DFT results

According to HSE06 + SOC, hole-type charge carriers in Ca3SnF2 in Cmcm, #63 has a Seebeck coefficient at 900 K (doping 1e+18 per cm³) of 715 μV/K, a Seebeck coefficient at 900 K (doping 1e+19 per cm³) of 534 μV/K, a Seebeck coefficient at 900 K (doping 1e+20 per cm³) of 338 μV/K and a Seebeck coefficient at 900 K (doping 1e+21 per cm³) of 157 μV/K. At the r²SCAN level, beta-YF3-type samarium fluoride (600 K) shows a lattice thermal conductivity within one 100 nm grain (a) of 2.2 W/(m K), a lattice thermal conductivity within one 100 nm grain (b) of 2.2 W/(m K) and a lattice thermal conductivity within one 100 nm grain (c) of 1.8 W/(m K). According to HSE, Ba2SiSe2S2 in P21/m, #11 has an electronic permittivity of 4.72, a refractive index of 2.17, a birefringence of 0.047, a reflectance below the gap of 0.136 and an electronic polarisability of 26.2 Å³ per formula unit. At the r²SCAN+rVV10 level, Ag3NbS4 in P-43m, #215 shows a vibrational free energy (50 K) of 34 meV/atom, a vibrational free energy (100 K) of 28 meV/atom, a vibrational free energy (200 K) of 6 meV/atom, a vibrational free energy (298 K) of -26 meV/atom, a vibrational free energy (600 K) of -167 meV/atom and a vibrational free energy (1000 K) of -412 meV/atom. At the r²SCAN+rVV10 level, ordered AgGa0.5Al0.5Te2 in I-4, #82 shows a mean on site force constant (Ag) of 53 N/m, a mean on site force constant (Ga) of 125 N/m, a mean on site force constant (Al) of 135 N/m and a mean on site force constant (Te) of 121 N/m. According to r²SCAN, ZnGaON in Pmc21, #26 (remark: signs depend on the cell's orientation) has an electrons' part of the Pockels coefficient (r33) of 1.23 pm/V, an electrons' part of the Pockels coefficient (r23) of -0.34 pm/V, an electrons' part of the Pockels coefficient (r42) of -0.34 pm/V, an electrons' part of the Pockels coefficient (r13) of 0.00 pm/V and an electrons' part of the Pockels coefficient (r51) of 0.00 pm/V. At the r²SCAN+U level, Mo(PO4)F in C2/m, #12 shows an isochoric specific heat at 298 K of 0.561 J/(g K). According to r²SCAN + SOC, electrons in BaSrCu2Se2F2 in P4mm has a highest power factor over relaxation time (300 K) of 5.5 ×10¹⁰ W/(m K² s), a highest power factor over relaxation time (600 K) of 16 ×10¹⁰ W/(m K² s) and a highest power factor over relaxation time (900 K) of 27 ×10¹⁰ W/(m K² s). According to r²SCAN, 27H-silicon carbide has a powder d of 6.02 pm/V, a largest d with pump and harmonic polarised alike of 10.1 pm/V and a Miller ratio of 0.034 pm/V. At the HSE06 + SOC level, Hg3BeTe4 in I-42m, #121 shows a undoped conductivity over relaxation time (a, 300 K) of 6.3e-06 ×10¹⁸ per Ω m s, a undoped conductivity over relaxation time (a, 600 K) of 0.0070 ×10¹⁸ per Ω m s, a undoped conductivity over relaxation time (a, 900 K) of 0.092 ×10¹⁸ per Ω m s, a undoped conductivity over relaxation time (c, 300 K) of 5.1e-06 ×10¹⁸ per Ω m s, a undoped conductivity over relaxation time (c, 600 K) of 0.0060 ×10¹⁸ per Ω m s and a undoped conductivity over relaxation time (c, 900 K) of 0.079 ×10¹⁸ per Ω m s. According to r²SCAN, CaB2O4 in Pbcn has a volume of 11 Å³/atom. In the lab, CaB2O4 (Pbcn) shows a volume of 10.98 Å³/atom (diffraction). According to r²SCAN, CdBeS2 in I-42d, #122 has a formation energy of -1.0 eV/atom.